Computed values

Formula & Space group & Method & Remark & Calculated energy band gap [eV] & measured \\
\hline
NaCuTe & Pnma, No. 62 & HSE & - & 1.6 & - \\
YPt2Be2C & I4/mmm, No. 139 & r²SCAN & - & 0.0 & - \\
Na3Sm2(BO3)3 & Ama2, No. 40 & HSE & 4f levels left out & 5.6 & - \\
Li2HfTeO6 & R3, No. 146 & r²SCAN & - & 4.0 & band gap 3.98 eV (powder) \\